Calculated properties

[PBE] C54 TiGe₂ [Fddd, No. 70]: volume = 16 Å³/atom; vs lab value: volume = 15.97 Å³/atom (diffraction)
[PBE] Al2CS [R3m], (11-20) surface, 8.6 Å film: mean distance to the nearest neighbour = 2.017 Å, distance between the film's outermost nuclei = 7.399 Å, shortest distance between two atoms = 1.848 Å
[PET-OMat-S (machine-learned potential)] Sc₂S₂Se (100) surface [I4̄m2, No. 119], d_slab = 7.5 Å: surface energy = 0.4 J/m2
[SevenNet-l3i5 (machine-learned potential)] Ba₂CaB₂O₆ (100) surface [C2/m, No. 12], d_slab = 12.6 Å: surface energy = 0.7 J/m2
[PET-MAD-S 1.6 (machine-learned potential)] In₃NAsSb [Cm, No. 8]: bulk modulus = 62 GPa
[PBE] NbNiAl2 [I-4m2], Ta substituting for Nb, 20% Ta: density of states within about 0.4 eV of the Fermi level = 0.784 states/eV per atom
[PBE] TaGeC₂ (101̄0) surface [P6₃mc, No. 186], d_slab = 11.3 Å: density of states within about 0.2 eV of the Fermi level = 0.298 states/eV per atom
[PET-OMat-S (machine-learned potential)] PbSnSe₂ (112̄0) surface [R3̄m, No. 166], d_slab = 8.5 Å: surface energy = 0.2 J/m2
[r²SCAN+D3(BJ)] AlH₃ (112̄0) surface [R3̄c, No. 167], d_slab = 6.7 Å (remark: doubtful: it includes the strain energy of another functional's geometry): surface energy = 0.8 J/m2
[PBEsol] Ni₆Ge₂P (101̄0) surface [P6̄2m, No. 189], d_slab = 21.2 Å: surface energy = 1.9 J/m2
[PBEsol] GdBi2O4I [P4/mmm], Cd substituting for Gd, 1 in 4 (remark: doubtful): net spin moment of the cell = 20.14 μB, largest spin moment on one atom = 6.765 μB
[r²SCAN+D3(BJ)] SnZnSe2 [R3m] (remark: without LO-TO splitting): top optical phonon = 249 cm-1